ordered In0.5Ga0.5N (P-4m2), under biaxial strain of +0.5% in the (001) plane
functional: PBE+D4
remark: without LO-TO splitting
ω_max(Γ): 606 cm⁻¹

SrLu2SnO6 (R32)
functional: MACE-MPA-0 (machine-learned potential)
remark: without LO-TO splitting
ω_max(Γ): 662 cm⁻¹

Zn2NI (P3m1)
functional: PBE+rVV10L
remark: without LO-TO splitting
ω_max(Γ): 574 cm⁻¹

HfS2, free-standing 2D crystal, +0.75% in-plane uniaxial strain perpendicular to the shortest lattice vector
functional: GGA-PBEsol
remark: without LO-TO splitting
ω_max(Γ): 323 cm⁻¹

InGa3Se2S2 (P3m1), +3% [1-100] uniaxial strain, lateral dimensions fixed
functional: MACE-MPA-0+D3(BJ) (machine-learned potential)
remark: without LO-TO splitting
ω_max(Γ): 301 cm⁻¹

WSe3 (P-1)
functional: PET-OMAD-S (machine-learned potential)
remark: without LO-TO splitting
ω_max(Γ): 285 cm⁻¹

Al2B3N2P3 (Cm)
functional: MACE-MPA-0 (machine-learned potential)
remark: without LO-TO splitting
ω_max(Γ): 702 cm⁻¹

body-centered tetragonal ZnO
functional: BLYP
remark: without LO-TO splitting
ω_max(Γ): 572 cm⁻¹
measured: ZnO (P63mc): highest zone-centre phonon 551.7 cm⁻¹ (single crystal, 10 K, inelastic neutron scattering)

SnO2 (C2221)
functional: GGA-PBEsol
remark: without LO-TO splitting
ω_max(Γ): 908 cm⁻¹
measured: SnO2 (rutile, P42/mnm): highest zone-centre phonon 779.2 cm⁻¹ (powder, Raman)

t-Se, under biaxial strain of +1.6% in the (10-10) plane
functional: PBEsol+D3(BJ)
remark: without LO-TO splitting
ω_max(Γ): 189 cm⁻¹
measured: unstrained Se (trigonal, P3121): highest zone-centre phonon 237 cm⁻¹ (A1 mode, Raman scattering)

GeSi2 (P-3m1), +2% biaxial strain in the (0001) plane, other dimensions held
functional: DFT-LDA
remark: without LO-TO splitting
ω_max(Γ): 489 cm⁻¹

Ag3In (P-3m1), under biaxial strain of +1.2% in the (0001) plane
functional: PET-OMat-S (machine-learned potential)
remark: without LO-TO splitting
ω_max(Γ): 153 cm⁻¹

LiCuB2Si2 (P-3m1)
functional: PET-OMat-S (machine-learned potential)
remark: without LO-TO splitting
ω_max(Γ): 773 cm⁻¹

ordered Ga0.8Al0.2P (R3m)
functional: GGA-PBEsol
remark: without LO-TO splitting
ω_max(Γ): 450 cm⁻¹

Mg3GaN (Pm-3m)
functional: GGA-PBEsol
remark: without LO-TO splitting
ω_max(Γ): 498 cm⁻¹

CdS (P63mc), cell parameters taken from CdSe
functional: Stillinger-Weber (force field)
remark: without LO-TO splitting
ω_max(Γ): 349 cm⁻¹
measured: CdS (F-43m): highest zone-centre phonon 246 cm⁻¹ (film, 4.1 nm, 100 K, in situ resonant Raman)